1. chalcopyrite CuInSe<sub>2</sub>, +1.5% shear, axes [100] and [001]: r²SCAN E(ε) − E(0) 0.569 meV atom⁻¹, stress in shear 0.495 GPa
2. Fe3Co10Pt (space group P3m1): EAM (force field) atomic volume 11.4 Å^3/atom
3. HfZrO4 (space group Cmmm): LDA (remark: without LO-TO splitting) highest Γ-point phonon frequency 802 1/cm
4. C5 Ge1 Si4 (space group Cm), under biaxial strain of +1.5% in the (100) plane: r²SCAN a-axis length 16.44 Å, b-axis lattice constant 3.122 Å, c-axis lattice parameter 4.536 Å, calculated density 3.635 g/cm^3, mean nearest-neighbor separation 1.827 Å, shortest Ge–neighbor distance in the first coordination shell 1.961 Å
5. Ca1 O8 Pb1 Pt3 (space group R3m): HSE06@PBE theoretical direct gap E<sub>g</sub>,dir 2.047 eV
6. S4 Sn1 Zr1, nanosheet, uniaxial strain of +2% in the sheet plane, transverse to the shortest primitive vector, no Poisson relaxation: LDA E(ε) − E(0) 2.479 meV atom⁻¹, uniaxial membrane stress (negative in compression) 1.140 N/m
7. Al1 Co2 Cu1 O4 (space group C2/m), under biaxial strain of +1% in the (001) plane: PBE a-axis length 11.72 Å, b-axis lattice constant 2.909 Å, c-axis lattice parameter 4.932 Å, calculated density 5.443 g/cm^3, mean nearest-neighbor separation 1.903 Å, shortest Al–neighbor distance in the first coordination shell 1.885 Å
8. Co3 Ni1 Si8 (space group I4/mmm), uniaxially strained by +0.75% along [110]: PET-OMat-S (machine-learned potential) atomic volume 12.9 Å^3/atom
9. Mo4 Se5 Te3 (space group P3m1), under biaxial strain of +1.2% in the (0001) plane: PET-OMat-S+D3(BJ) (machine-learned potential) E(ε) − E(0) 3.805 meV atom⁻¹, average in-plane stress (tensile positive) 2.304 GPa
10. F7 Mn1 Na2 Sc1 (space group Ima2): r²SCAN theoretical E<sub>CBM</sub> − E<sub>VBM</sub> over the mesh k-points only (may exceed the true E<sub>g</sub>, taken as 0 if below 0.1 eV) 3.00 eV
11. Fe1 O6 Pb2 Ta1 (space group Fm-3m): PBE theoretical E<sub>g</sub> 0.15 eV
12. Cd1 Cu2 Te4 Ti1 (space group I-42m), uniaxially strained by +1% along [110]: PBE (remark: doubtful: the gap is so narrow that the bands may be inverted) electron effective mass 0.76 m_0
13. Ge1 N4 Si2 (space group Pm): PBE hole conductivity effective mass (directional harmonic mean) 1.213 m_0
14. Al2AsSb (space group R3m): LDA electron effective mass 0.08 m_0
15. 19H-SiC: PBEsol atomic volume 10.4 Å^3/atom; vs lab value: volume 10.34 Å³/atom (diffraction)
16. Co1 Cu1 Fe1 (space group P3m1): MACE-MPA-0 (machine-learned potential) wavenumber of the lowest-lying optical phonon at the Brillouin zone centre (negative if imaginary) 95.15 1/cm
17. Hg2 S1 Te1 (space group R-3m), in the Pb<sub>2</sub>TeS lattice: PBEsol mean nearest-neighbor separation 3.032 Å, average Hg-site bond length (6 nearest neighbors) 3.081 Å
18. 8H-ZnS (space group P63mc), +1.5% uniaxial strain along [0001]: PBE mean strain normal to the load axis -0.339 %
19. Au3 Bi1 Cu3 Sn5 (space group P3m1), under biaxial strain of +2.4% in the (0001) plane: LDA D(E) averaged from about 0.4 eV below to about 0.4 eV above E<sub>F</sub> 0.385 states/eV per atom
20. Hf2ZrTiO8 (space group C222), +4.5% biaxial strain in the (001) plane: PBEsol (remark: doubtful) hole conductivity effective mass (directional harmonic mean) 1.826 m_0, E(ε) − E(0) 29.82 meV atom⁻¹
21. S4 Sn1 Ti1 (space group P3m1), under biaxial strain of -2% in the (0001) plane: MACE-MPA-0+D3(BJ) (machine-learned potential) E(ε) − E(0) 9.488 meV atom⁻¹, average in-plane stress (tensile positive) -3.868 GPa
22. O2 Ti1 (space group Pa-3), in the SnO<sub>2</sub> lattice: HSE06 theoretical direct gap E<sub>g</sub>,dir 2.680 eV; vs lab value: unstrained O2 Ti1 (anatase, I41/amd): smallest direct gap 3.98 eV (experiment quoted from earlier work)
23. Ca2 Hg3 Sn1 (space group R-3m), in the Ca<sub>2</sub>Hg<sub>3</sub>Ge lattice: r²SCAN (remark: doubtful: the k-mesh, or the interpolation on it, may be too coarse) D(E) averaged from about 0.2 eV below to about 0.2 eV above E<sub>F</sub> 0.421 states/eV per atom
24. Mn1 Ti3 (space group Cmmm): r²SCAN D(E) averaged from about 0.2 eV below to about 0.2 eV above E<sub>F</sub> 1.365 states/eV per atom, average band velocity magnitude at E<sub>F</sub> 2.303 10⁵ m/s